Computed values

formula	space group	method	atomic volume [Å^3/atom]	experimental value
Co2 Ni15 Y2	P63/mmc, no. 194	r2SCAN	12.3	-
F6 Hf1 Mg1	R-3, no. 148	r2SCAN	14.9	-
Au1 La1 O6 Se1	P2/c, no. 13	r2SCAN+rVV10	16.1	-
Pd2Ta4O13	P-1	r2SCAN	14.7	-
LuZrSb	I4/mmm	r2SCAN	24.4	-
1T-ZrS2	P-3m1, no. 164	r2SCAN	24.0	-
Ca1 Hf1 Ni2 Sb2	R3m, no. 160	r2SCAN	20.1	-
Be1 Ge1 N2	Pmc21, no. 26	HSE06	9.1	-
MnCuP	Pnma	r2SCAN+rVV10	13.3	-
B4 O12 Ti3 Y1	R32, no. 155	r2SCAN	10.3	-
C4 N1 Sc1 Ti4	I4/m, no. 87	r2SCAN	10.4	-
La1 Mn2 O6 Ta1	P21, no. 4	r2SCAN+U	12.4	-
SrFeO2F	P4/mmm	r2SCAN	12.3	-
Ga2 Mg3 Si1 Y3	P-62m, no. 189	r2SCAN	22.3	-
Cu1 Sc1 Se3 Sr1	P21/m, no. 11	HSEsol	22.8	-
Li8MgGe	Pmm2	PBE	18.5	-
Mo1 O7 Te1 Th1	P3m1, no. 156	r2SCAN+D4	18.1	-
H4 Sn1	P-3m1, no. 164	rev-vdW-DF2	17.8	-
Co1 La2 O5 Ra1	Immm, no. 71	r2SCAN+U	15.9	-
Cu1 Ga1	Pm-3m, no. 221	r2SCAN+rVV10	13.3	-
Pt2 U1	Cmcm, no. 63	PBE	19.5	volume = 18.61 Å³/atom (diffraction)
Cl4 Zr1	P2/c, no. 13	PBE	35.8	Cl4 Zr1 (Pa-3): volume = 27.48 Å³/atom (diffraction)
Rb2CuTaSe4	C2	r2SCAN+rVV10	30.2	Rb2CuTaSe4 (Fddd): volume = 31.01 Å³/atom (diffraction)
Ra4Bi2O	I4/mmm	HSE06	40.8	-